- Ba<sub>3</sub>Al<sub>3</sub>SiGe<sub>2</sub> (R32, No. 155), (0001) in-plane biaxial strain of +4.5%: SCAN density of states within about 0.2 eV of the Fermi level 0.546 states/eV per atom
- Ti<sub>3</sub>C<sub>2</sub>Ge (P6<sub>3</sub>/mmc, No. 194), (0001) in-plane biaxial strain of -0.75%: GGA-PBEsol (remark: without LO-TO splitting) highest zone-center phonon 687 cm-1 [measured: unstrained Ti3C2Ge (P63/mmc): highest zone-centre phonon 664 cm⁻¹ (highest Raman-active mode, A1g, Raman spectroscopy)]
- Ga<sub>2</sub>AlAs<sub>3</sub> (P3m1, No. 156), same cell size and shape as In<sub>2</sub>AlAs<sub>3</sub>: GGA-PBE bulk modulus 29 GPa
- ordered Ta<sub>0.5</sub>Nb<sub>0.5</sub>As (Imm2, No. 44), (100) in-plane biaxial strain of +1.6%: GGA-PBEsol calculated band gap 0.00 eV
- ordered Hf<sub>0.25</sub>Ti<sub>1.75</sub>N (Imm2, No. 44), [010], [001] shear strain component = +2.25%: GGA-PBEsol density of states within about 0.4 eV of the Fermi level 0.501 states/eV per atom, energy relative to the unstrained cell 0.913 meV/atom, shear stress 1.110 GPa
- B2 SiRu: GGA-PBE density of states within about 0.2 eV of the Fermi level 0.127 states/eV per atom
- zinc metastannate (ZnSnO<sub>3</sub>) (Pnma, No. 62), same cell size and shape as CdSnO<sub>3</sub>: HSE06 hybrid DFT calculated band gap 2.62 eV [measured: unstrained ZnSnO3 (R-3): optical gap 3.7 eV (at an unstated temperature, by optical absorption)]
- monoclinic HfWMo2N4 (P2/m, no. 10), [010]–[100] shear strain: +1.5%: PET-OMat-S (machine-learned potential) energy relative to the unstrained cell 1.035 meV/atom, shear stress 2.104 GPa
- WTaSb<sub>2</sub> (P-6m2, No. 187): MACE-MPA-0 (machine-learned potential) elastic constant C44 128.5 GPa, Poisson's ratio (Hill average) 0.349, longitudinal speed of sound in a polycrystal 4.331 km/s, transverse speed of sound in a polycrystal 2.084 km/s, elastic Debye temperature 255.6 K
- B<sub>5</sub>N<sub>2</sub>As<sub>3</sub> (Imm2, No. 44): GGA-PBE (remark: doubtful: the gap is so narrow that the bands may be crossed or inverted) calculated band gap 0.03 eV
- PbGe<sub>7</sub> (P3m1, No. 156), +2.4% uniaxial deformation along [1-100]: r2SCAN meta-GGA calculated band gap 0.00 eV
- strontium iodide (SrI<sub>2</sub>) (Fm-3m, No. 225), (001) in-plane biaxial strain of +3%: r2SCAN meta-GGA calculated smallest direct gap 3.471 eV
- LiInSe2 (P-4m2): MACE-MPA-0+D3(BJ) (machine-learned potential) volume 25.4 Å³/atom
- CdSnSb<sub>2</sub> (R3m, No. 160): GGA-PBEsol density 5.732 g/cm³, mean distance to the nearest neighbour 2.783 Å, lattice constant a 4.622 Å, lattice constant c 22.29 Å, mean distance from the Sb site to its 4 nearest neighbours 2.827 Å
- M'-YTaO4 (P2/c), +0.5% biaxial strain in the (100) plane: GGA-PBEsol electron effective mass 1.71 m_e
- Nb<sub>3</sub>WIr<sub>4</sub>Si<sub>4</sub> (Pm, No. 6): MACE-MPA-0 (machine-learned potential) shear modulus (Hill average) 113.9 GPa, Young's modulus (Hill average) 299.7 GPa, Poisson's ratio (Hill average) 0.316, longitudinal speed of sound in a polycrystal 5.786 km/s, transverse speed of sound in a polycrystal 3.002 km/s, elastic Debye temperature 408.2 K
- TaCo<sub>3</sub> (R-3m, No. 166), +2.4% (0001) biaxial strain, out-of-plane dimension fixed: PET-OMAD-S (machine-learned potential) energy relative to the unstrained cell 22.19 meV/atom, mean in-plane stress, positive in tension 12.20 GPa
- zinc oxide (ZnO) (F-43m, No. 216), (111) in-plane biaxial strain of -0.5%: LDA+U lowest optical phonon at the zone centre (negative if imaginary) 429.3 cm⁻¹
- ordered Ga<sub>0.8</sub>Al<sub>0.2</sub>As (Cm, No. 8), +1% uniaxial deformation along [010]: GGA-PBE longest distance from Al to its first shell of neighbours 2.493 Å, mean transverse strain -0.235 %
- Ta<sub>6</sub>V<sub>4</sub>Au<sub>5</sub> (P4<sub>2</sub>/mnm, No. 136): GGA-PBE largest spin moment on one atom 0.720 μB
- Hf<sub>2</sub>Zr<sub>2</sub>NbC<sub>3</sub>N<sub>2</sub> (Imm2, No. 44): PET-OMat-S (machine-learned potential) volume 12.2 Å³/atom
- CoAuCuIn (F-43m, No. 216), -3.6% (110) biaxial strain, out-of-plane dimension fixed: DFT-LDA (remark: doubtful) largest spin moment on one atom 0.007 μB, mean in-plane stress, positive in tension -18.40 GPa
- CsGaBrF2 (Imm2): PET-MAD-S 1.6 (machine-learned potential) volume 28.3 Å³/atom
- half-Heusler LiInSn (F-43m, No. 216): GGA-PBE formation energy -0.23 eV/atom
- FeTiO3 (R3c): vdW-DF-C09 magnetic moment 0.00 μB/atom
- BiIn<sub>2</sub>GaO<sub>6</sub> (R3, No. 146): r2SCAN meta-GGA hole mass (harmonic mean over directions) 1.958 m_e
- Ge<sub>2</sub>C (P3m1, No. 156), under an applied pressure of 4 GPa: GGA-PBEsol density of states within about 0.4 eV of the Fermi level 0.147 states/eV per atom
- Zr3TiO8 (Amm2), -1% uniaxial strain along [100]: GGA-PBE (remark: doubtful) electron effective mass 2.48 m_e
- W<sub>2</sub>MoN<sub>3</sub> (Imm2, No. 44): r2SCAN meta-GGA lattice constant a 2.860 Å, lattice constant b 17.28 Å, lattice constant c 4.961 Å, density 13.70 g/cm³, mean distance to the nearest neighbour 2.163 Å, shortest distance from W to its first shell of neighbours 2.148 Å
- Ta<sub>2</sub>RuCo (P4/mmm, No. 123): r2SCAN meta-GGA (remark: not the ground state) density of states within about 0.2 eV of the Fermi level 0.587 states/eV per atom, mean Fermi velocity 3.695 10⁵ m/s, spin polarisation near the Fermi level 34.85 %, largest spin moment on one atom 1.753 μB
- Hf<sub>2</sub>ZrTiN<sub>4</sub> (Cmmm, No. 65): GGA-PBEsol volume 11.0 Å³/atom
- K<sub>2</sub>CaSiO<sub>4</sub> (I-42m, No. 121): r2SCAN+rVV10 electron effective mass 0.50 m_e